Within HSE, Y2LuO4F in C2/m is found to have an enthalpy of formation of -3.75 eV atom⁻¹.

Within r2SCAN+U, β-Fe2O(PO4) in I41/amd is found to have a calculated density of 4.09 g/cc and an electronic DOS g(E_F) of 0.10 per eV per atom. Experiment gives Fe2O(PO4) (α, Pnma) a density of 4.039 g/cm³ (single crystal).

Within r2SCAN+rVV10, Cs2WBr6 in I4/mmm is found to have a total magnetic moment per atom of 0.00 μB per atom.

Within r²SCAN, LiLa2IrO6 in P21/c is found to have a total magnetic moment per atom of 0.00 μB per atom.

VCl3 in R-3 was studied in r2SCAN+rVV10, where its calculated density equals 2.92 g/cc, its energy above the convex hull of competing phases equals -53 meV/atom and its E_coh equals 3.91 eV atom⁻¹. As measured, it has a density of 2.82 g/cm³ (293 K, pyknometry) and a cohesive energy of 3.76 eV per atom (heats of formation).

Rb3HgBr5 in I4/mcm was studied in r2SCAN+rVV10, where its enthalpy of formation equals -1.51 eV atom⁻¹.

Within r²SCAN, Tl2BI6 in I-42m is found to have a calculated density of 4.98 g/cc, an energy above the convex hull of competing phases of 18 meV/atom and an E_coh of 2.36 eV atom⁻¹.

Within r²SCAN, Na2MnSO4F2 in P-1 is found to have an enthalpy of formation of -2.23 eV atom⁻¹.

elpasolite Cs2NaYBr6 in Fm-3m was studied in r2SCAN+rVV10, where its calculated density equals 4.04 g/cc, its energy above the convex hull of competing phases equals -15 meV/atom and its E_coh equals 3.69 eV atom⁻¹. Measurements on Cs2NaYBr6 (Fm-3m) find a density of 3.9 g/cm³ (Ce-doped).

ThNH in R-3m was studied in r2SCANh, where its total magnetic moment per atom equals 0.00 μB per atom.

Mn2SnSeS3 in Amm2 was studied in HSE, where its total magnetic moment per atom equals 0.00 μB per atom.

Within r²SCAN, Mn2NiPN4 in Cm is found to have a total magnetic moment per atom of 0.00 μB per atom.

Within r²SCAN, IrBS3 in C2/c is found to have an enthalpy of formation of -0.38 eV atom⁻¹.

Sr4NaSb3O12 in P21/c was studied in r²SCAN, where its total magnetic moment per atom equals 0.00 μB per atom.

Within r2SCAN+rVV10, NbKS2 in P63/mmc is found to have a volume of 19.8 Å³/atom. As measured, it has a volume of 19.65 Å³/atom (diffraction).

Within r2SCAN+rVV10, KNiIO6 in P312 is found to have an enthalpy of formation of -0.91 eV atom⁻¹.